InGa2B2P5 [R3m] was studied in BEEF-vdW, where its ΔHf equals -0.04 eV per atom. Within PBEsol on HSE06 bands + spin-orbit coupling, ScSbO4 [Cmmm] (-2% biaxial strain in the (010) plane) is found to have an electron mobility (directional average, 300 K) of 179.6 cm² V⁻¹ s⁻¹, an average electron mobility μe parallel to the strain plane at 300 K of 213.6 cm² V⁻¹ s⁻¹ and an electron mobility perpendicular to the strained plane at 300 K of 111.8 cm² V⁻¹ s⁻¹. eta-Ti3N2 [R-3m] was studied in SevenNet-0 (machine-learned potential) (remark: without LO-TO splitting), where its highest-frequency Γ mode without LO–TO splitting equals 458 1/cm. Within HSE06, cesium nitrate [R3m] is found to have an atomic volume of 21.7 Å³ per atom. In experiments on CsNO3 (P31), the volume is 18.00 Å³/atom (diffraction). Ag2HgGeS4 [I-42m] ((001) in-plane biaxial strain of -2%) was studied in PBEsol, where its atomic volume equals 22.2 Å³ per atom. Within r²SCAN+D3(BJ), BeZn3SeS3 [Pmm2] is found to have an average ε∞ of 5.523 and a directionally averaged long-wavelength refractive index of 2.350. Within PBEsol, barium silver chloride (BaAgCl6) [R-3m] is found to have a volumetric mass density of 3.786 g/cm3, an average nearest-neighbor distance of 2.527 angstrom, a cell length a of 9.473 angstrom, a c-axis length of 7.752 angstrom and an average distance from the Cl site to its first coordination shell of 2.445 angstrom. TaNb5Ru2 intermetallic [I4/mmm] was studied in MS-PBEl, where its atomic volume equals 16.7 Å³ per atom.